Simulation summary

| Crystal | Space group | Case | experiment | Functional | Cell volume per atom [A^3/atom] |
|---|---|---|---|---|---|
| monoclinic HfNbCN | P2₁/m, monoclinic | - | - | SevenNet-l3i5 (machine-learned potential) | 11.7 |
| rhombohedral ScLa₂AlO₆ | R3, rhombohedral | - | - | r²SCAN | 13.4 |
| ScAlO3 | R-3c | - | ScAlO3 (Pnma): volume = 9.30 Å³/atom (283 K, diffraction) | MACE-MPA-0 (machine-learned potential) | 9.6 |
| tetragonal MoGeSi | I4mm, tetragonal | - | - | PET-OMat-S (machine-learned potential) | 14.4 |
| orthorhombic HfTi₂VO₈ | Pmmm, orthorhombic | - | - | CHGNet 0.3.0 (machine-learned potential) | 11.1 |
| RbIn2CrF10 | Pmma | - | - | PBE+U | 15.0 |
| Na2PdC2 | P-3m1 | - | - | GGA-PBE | 18.5 |
| monoclinic InGa₂Sb₃ | Cm, monoclinic | - | - | GGA-PBE | 32.1 |
| monoclinic Cd₂Al₃GaS₈ | C2, monoclinic | (010) biaxial strain, ε = +4.5% | - | GGA-PBEsol | 22.7 |
| hexagonal Ca₃ZnO₄ | P6̄m2, hexagonal | - | - | GGA-PBE | 15.7 |
| trigonal Ga₂InP₃ | P3m1, trigonal | - | - | GFN1-xTB (tight binding) | 23.4 |
| rhombohedral Zn₃InGaO₆ | R3m, rhombohedral | - | - | AM05 | 11.8 |
| tetragonal PbSrSn₂O₆ | P4/mmm, tetragonal | - | - | GGA-PBEsol | 13.5 |
| Co4HfZrSi4 | Cmmm | - | - | SevenNet-0 (machine-learned potential) | 13.5 |
| Zr5C3Si2 | R-3m | - | - | PET-OMat-S (machine-learned potential) | 15.7 |
| Ta3S4 | C2/m | - | - | GGA-PBE | 17.5 |